Calculated properties

| formula | symmetry | case | expt. | method | remark | result |
|---|---|---|---|---|---|---|
| NaLiCu2Se2 | P4mm | -3% uniaxial strain along [001] | - | MACE-MPA-0 (machine-learned potential) | - | lowest zone-center optical phonon frequency (negative if imaginary) 63.32 cm-1 |
| Mg2CdHg2Te5 | I-4m2 | - | - | MACE-MPA-0 (machine-learned potential) | - | mean atomic volume 36.1 Å^3/atom |
| Ir3Ge7 | Im-3m | -1% uniaxial strain along [001] | - | GGA-PBEsol | - | mean atomic volume 16.3 Å^3/atom |
| CsSnClI2 | Pmmm | -1% uniaxial strain along [010] | - | LAK | - | electron band mass 0.86 m₀ |
| TiNbN2 | Pmm2 | on the lattice of TiWN2 | - | r²SCAN | - | bulk modulus 351 GPa |
| ordered In0.5Ga1.5O3 | Cm | +0.8% uniaxial strain along [001] | In0.5Ga1.5O3 (alloy, monoclinic beta-Ga2O3 type (dominant), C2/m): band gap 4.55 eV (film) | HSE06@PBE | - | theoretical min. direct gap 3.297 eV |
| NiSbS3 | C2/m | - | - | rev-vdW-DF2 | - | mean atomic volume 19.3 Å^3/atom |
| orthorhombic SiSe2 | - | - | - | r2SCAN+D3(BJ) | - | lowest zone-center optical phonon frequency (negative if imaginary) 51.69 cm-1 |
| pyrite TiO2 | - | - | TiO2 (phase not stated): Poisson's ratio 0.268 (single crystal); TiO2 (rutile, P42/mnm): shear modulus 108.1 GPa, Young's modulus 293 GPa | PET-MAD-S 1.6+D3(BJ) (machine-learned potential) | - | isotropic shear modulus μ (Hill approximation) 117.3 GPa; VRH Young's modulus 307.2 GPa; c11 463.1 GPa; c12 170.6 GPa; c44 101.2 GPa; Poisson's ratio (Voigt–Reuss–Hill average) 0.309 |
| α-GeTe | - | at 6 GPa | GeTe (Fm-3m) at ambient pressure: volume 27.27 Å³/atom (diffraction) | DFT-LDA | - | mean atomic volume 24.0 Å^3/atom |
| ordered Ta0.875Nb0.125 | Im-3m | - | - | PET-MAD-S 1.6 (machine-learned potential) | - | bulk modulus 132 GPa |
| Na2Br3 | R-3c | - | - | PET-OMat-S (machine-learned potential) | doubtful: it relaxed to a cell whose proportions differ from the given one's by over 8% | mean atomic volume 31.0 Å^3/atom |
| MnPd2 | Pnma | - | ordered moment 4 μB (orthorhombic, powder, for Mn, sample with 32 at% Mn, neutron diffraction) | r²SCAN | - | density of states N(E) averaged over approximately EF ± 0.4 eV 0.384 states/eV per atom; max. atomic spin moment ms 4.082 μB |
| ordered Hf0.5Zr0.5Se2 | P-3m1 | - | - | PBE+D3(BJ) | - | lowest zone-center optical phonon frequency (negative if imaginary) 26.56 cm-1 |
| SnHfSiO6 | P2 | +2% uniaxial strain along [010] | - | GGA-PBEsol | - | mean atomic volume 20.0 Å^3/atom |
| Pb4SSeTe2 | Pmm2 | -1.6% biaxial strain in the (010) plane | - | PET-OMAD-S (machine-learned potential) | - | mean atomic volume 29.4 Å^3/atom |
| ordered CdS0.6Se0.4 | R3m | +1% biaxial strain in the (0001) plane | - | Stillinger-Weber (force field) | without LO-TO splitting | highest-frequency Γ mode without LO–TO splitting 366 cm-1 |
| BaSrZr2O6 | P4/mmm | +2.4% biaxial strain in the (001) plane | - | DFT-LDA | doubtful | harmonic average of the effective mass of holes over crystal directions 1.264 m₀ |
| Mg2STe | P4/mmm | at 8 GPa | - | MACE-MPA-0 (machine-learned potential) | - | mean atomic volume 20.1 Å^3/atom |
| TiMo2CN2 | P-3m1 | on the lattice of TiNb2CN2 | - | GGA-PBE | - | density of states N(E) averaged over approximately EF ± 0.2 eV 0.546 states/eV per atom |
| ordered HgS0.5Se0.5 | P3m1 | - | - | PBEsol+D3(BJ) | - | mean atomic volume 26.7 Å^3/atom |
| cubic HfO2 | Fm-3m | - | HfO2 (phase not stated): smallest direct gap 5.9 eV | GW (G0W0@PBE) | - | theoretical min. direct gap 5.208 eV |
| Co2AuBi | P21 | at 4 GPa | - | GGA-PBEsol | - | density of states N(E) averaged over approximately EF ± 0.2 eV 1.255 states/eV per atom; spin polarization P close to the Fermi level -57.86 %; max. atomic spin moment ms 1.591 μB |
| TiPtSe2Te2 | - | sheet, +2% uniaxial strain along a shortest lattice vector | - | r²SCAN | - | in-plane strain perpendicular to the loading direction -0.362 % |
| AlHf2TaO8 | I-4 | - | - | GGA-PBE | - | harmonic average of the effective mass of holes over crystal directions 1.964 m₀ |
| PbWO4 | I41/amd | - | PbWO4 (scheelite, I41/a): highest zone-centre phonon 905 cm⁻¹ (Ag W-O stretch, Raman) | r²SCAN | without LO-TO splitting | highest-frequency Γ mode without LO–TO splitting 954 cm-1 |
| alpha-LiAlO2 | - | -1% biaxial strain in the (0001) plane | - | WC | without LO-TO splitting | highest-frequency Γ mode without LO–TO splitting 736 cm-1 |
| zinc-blende ZnSe | F-43m | -0.75% biaxial strain in the (110) plane | unstrained ZnSe (F-43m): volume 22.76 Å³/atom (diffraction) | Stillinger-Weber (force field) | - | mean atomic volume 22.6 Å^3/atom |
| Ti2IrPtSi4 | Pm | +1% uniaxial strain along [010] | - | r2SCAN+rVV10 | - | density of states N(E) averaged over approximately EF ± 0.2 eV 0.422 states/eV per atom |
| BaFe2S4 | I4/m | -1.5% uniaxial strain along [001], other dimensions held | - | LAK | doubtful: the average over energy may be far from the value at the Fermi level itself, and can even change the other way | density of states N(E) averaged over approximately EF ± 0.2 eV 0.682 states/eV per atom |
| ordered Sc2Se1.5Te1.5 | Pm | - | - | PBE+D3(BJ) | - | theoretical density 5.766 g/cm3; avg. NN distance rNN 2.794 Å; lattice parameter a 10.89 Å; b-axis lattice constant 3.841 Å; lattice parameter c 11.01 Å; conventional-cell β 90.36 deg |
| ReSSe | R3m | - | - | rev-vdW-DF2 | - | density of states N(E) averaged over approximately EF ± 0.2 eV 0.685 states/eV per atom; Fermi velocity averaged over the Fermi surface 3.549 10⁵ m/s |